DFT results

Formula	Symmetry	System	Theory	Result	experimental value
ScNb$_{2}$Ru$_{3}$	P4/mmm	-	PET-OMat-S (machine-learned potential)	shear modulus (Hill average) 77.08 GPa; Young's modulus (Hill average) 203.5 GPa; elastic constant C11 300.9 GPa; elastic constant C12 136.8 GPa; elastic constant C13 130.9 GPa; elastic constant C33 297.7 GPa	-
Nb2Ru	I4/mcm	on the lattice of Nb2Fe	OFR2	density of states within about 0.2 eV of the Fermi level 0.989 states/eV per atom	-
CaS$_{2}$	Immm	-	HSE06	formation energy -1.38 eV/atom	-
B2 CoFe	Pm-3m	-3% biaxial strain in the (111) plane, other dimensions held	HSE06	lowest optical phonon at the zone centre (negative if imaginary) 286.6 cm⁻¹	-
Ba$_{2}$WO$_{5}$	Pnma	+2.4% uniaxial strain along [100]	RS-DDH	calculated band gap 4.99 eV	unstrained Ba2WO5 (Pnma): band gap = 3.9 eV (powder, UV-vis diffuse reflectance)
AgC$_{2}$Se$_{2}$O$_{6}$F$_{6}$	P$\bar{1}$	-	HSE06+D3(BJ)	density of states within about 0.4 eV of the Fermi level 0.132 states/eV per atom	-
SrCd$_{2}$F$_{6}$	P$\bar{3}$1m	-	PBEsol	volume 16.5 Å³/atom	-
CaNiPN	P4/nmm	-	HSE06	density of states within about 0.2 eV of the Fermi level 0.281 states/eV per atom; shear modulus (Hill average) 65.00 GPa; Young's modulus (Hill average) 167.0 GPa; elastic constant C11 206.2 GPa; elastic constant C12 79.04 GPa; elastic constant C13 80.16 GPa	-